Simulation summary

When orthorhombic In4PAsSb2 (Pmm2, orthorhombic) (at 1.5 GPa) is calculated with HSE06, the atomic volume is 30.1 Å³ per atom. When AlLa2Y (I-4m2) is calculated with PET-MAD-S 1.6 (machine-learned potential), the atomic volume is 29.0 Å³ per atom. We ran PET-OMAD-S (machine-learned potential) on tetragonal ordered SrS0.25Se0.75 (P4/mmm, tetragonal) and found that its atomic volume is 29.0 Å³ per atom. When orthorhombic BaCaZnBi2 (Cmc21, orthorhombic) (+0.5% isotropic strain within the (001) plane) is calculated with PET-OMAD-S+D3(BJ) (machine-learned potential), the atomic volume is 30.4 Å³ per atom. We ran r²SCAN on monoclinic SrLaI5 (C2/c, monoclinic) and found that its atomic volume is 39.8 Å³ per atom. When orthorhombic Cs4Zn2SnSi (Amm2, orthorhombic) is calculated with AM05, the atomic volume is 40.2 Å³ per atom. When stibnite Sb2S3 (Pnma) (+4.5% biaxial strain in the (001) plane) is calculated with LDA, the atomic volume is 24.1 Å³ per atom. As measured, unstrained Sb2S3 (Pnma) has a volume of 24.37 Å³/atom (diffraction). We ran SevenNet-0 (machine-learned potential) on tetragonal SrRuP (P4/nmm, tetragonal) (-1.6% isotropic strain within the (001) plane) and found that its atomic volume is 24.8 Å³ per atom. When Cu2In (C2/c) (-1.2% biaxial strain in the (010) plane) is calculated with r²SCAN, the atomic volume is 14.6 Å³ per atom. When Ba5In (P4/mmm) (-2.4% biaxial strain in the (100) plane) is calculated with r²SCAN, the atomic volume is 55.2 Å³ per atom. We ran WC on scheelite-type BaWO4 (at 4.5 GPa) and found that its atomic volume is 15.6 Å³ per atom. When BaLaCuO4 (I4mm) is calculated with MACE-MPA-0 (machine-learned potential), the atomic volume is 14.7 Å³ per atom. We ran r²SCAN on Sr2YFeO6 (Fm-3m) (remark: not the ground state) and found that its atomic volume is 13.0 Å³ per atom. When orthorhombic Li2PdF3Cl (Amm2, orthorhombic) is calculated with HSE06, the atomic volume is 14.3 Å³ per atom. When tetragonal Cu2HgPbS4 (I-42m, tetragonal) is calculated with rVV10, the atomic volume is 23.3 Å³ per atom. When orthorhombic Be4Se3O (Amm2, orthorhombic) is calculated with GFN1-xTB (tight binding), the atomic volume is 15.5 Å³ per atom. When TiPdCu (I4mm) is calculated with optPBE-vdW, the atomic volume is 14.7 Å³ per atom. We ran r²SCAN on orthorhombic HfTiSi (Ima2, orthorhombic) and found that its atomic volume is 17.0 Å³ per atom. We ran r²SCAN on orthorhombic Au2HgSiSe2Te2 (Fmm2, orthorhombic) and found that its atomic volume is 28.3 Å³ per atom. We ran MACE-MPA-0 (machine-learned potential) on trigonal TaTi2SiC4 (P3m1, trigonal) (-2.4% [0001] uniaxial strain) and found that its atomic volume is 12.6 Å³ per atom. When orthorhombic Bi2S3 is calculated with HSE06+D3, the atomic volume is 25.1 Å³ per atom. Experiment gives Bi2S3 (Pnma) a volume of 24.91 Å³/atom (diffraction). When tetragonal Cd4SbAsI2 (I-4, tetragonal) is calculated with PBEsol, the atomic volume is 34.8 Å³ per atom. We ran PBEsol on tetragonal CuGaSiSe4 (I-4, tetragonal) and found that its atomic volume is 22.6 Å³ per atom. When tetragonal AgFeO2 (I-42d, tetragonal) is calculated with r²SCAN, the atomic volume is 13.7 Å³ per atom. In experiments on AgFeO2 (R-3m), the volume is 12.39 Å³/atom (diffraction). We ran r²SCAN+D3(BJ) on monoclinic LaHTe2 (P21/m, monoclinic) and found that its atomic volume is 30.0 Å³ per atom. When tetragonal Pb2BiNbO6 (P4/mmm, tetragonal) is calculated with mBEEF, the atomic volume is 15.3 Å³ per atom. When orthorhombic ordered Hg0.25Zn0.75Te (Amm2, orthorhombic) is calculated with LDA, the atomic volume is 28.9 Å³ per atom. When CsVTeSe2 (P-1) is calculated with PBEsol, the atomic volume is 31.4 Å³ per atom. We ran MS1 on tetragonal AgScSnO4 (I-4, tetragonal) and found that its atomic volume is 18.4 Å³ per atom. When orthorhombic InGaAl2N4 (Pmm2, orthorhombic) is calculated with MS1, the atomic volume is 11.9 Å³ per atom. When tetragonal Sc4Nb3VSi4 (I-42m, tetragonal) is calculated with r²SCAN, the atomic volume is 18.1 Å³ per atom. When trigonal PtTe2 (P-3m1, trigonal) (-1% [11-20] uniaxial strain) is calculated with r²SCAN-L, the atomic volume is 26.5 Å³ per atom. Experiment gives unstrained PtTe2 (P-3m1) a volume of 24.43 Å³/atom (diffraction).